First-principles data

hybrid DFT (HSE06) run on CaTi₄N₆ (Cmcm, #63) finished: calculated least direct gap = 1.55 eV, density = 4.54 g/cm³, energy above competing phases = 12 meV/atom
DFT (r2SCAN) run on hexagonal tungsten disilicide finished: calculated least direct gap = 0.83 eV
hybrid DFT (HSE06) run on cubic hafnium oxide (Fm3̄m, #225) finished: calculated least direct gap = 5.41 eV [expt.: HfO2 (monoclinic, P21/c): smallest direct gap 5.61 eV (powder, 300 K, diffuse reflectance)]
hybrid DFT (HSE06) run on LaCrOTe2 (Pnma) finished: calculated least direct gap = 1.33 eV, calculated band gap with spin-orbit coupling = 0.54 eV
hybrid DFT (HSE06) run on X1-LSO finished: calculated least direct gap = 6.67 eV, calculated band gap with spin-orbit coupling = 6.34 eV [expt.: Lu2SiO5 (C2/c): optical gap 6.6 eV (8 K)]
r2SCAN+U run on K₂Ni₃Ge₅O₁₄ (P1̄, #2) finished: calculated least direct gap = 2.03 eV
hybrid DFT (HSE06) run on CuCdGaS₃ (C222₁, #20) finished: calculated least direct gap = 1.89 eV, density = 4.51 g/cm³, energy above competing phases = 21 meV/atom
hybrid DFT (HSE06) run on Ca₃Bi₂Te₆ (R3̄m, #166) finished: calculated least direct gap = 1.59 eV, density = 5.72 g/cm³, energy above competing phases = 16 meV/atom
hybrid DFT (HSE06) run on copper metavanadate (P1̄, #2) finished: calculated least direct gap = 3.79 eV, density = 3.67 g/cm³, energy above competing phases = 2 meV/atom
hybrid DFT (HSE06) run on AgMgGaSe₃ (Cm, #8) finished: calculated least direct gap = 1.36 eV
DFT (r2SCAN) run on Mg₂VO₄ (I4/mmm, #139) finished: calculated least direct gap = 0.72 eV
hybrid DFT (HSE06) run on KHgCl₃ (Pnma, #62) finished: calculated least direct gap = 4.10 eV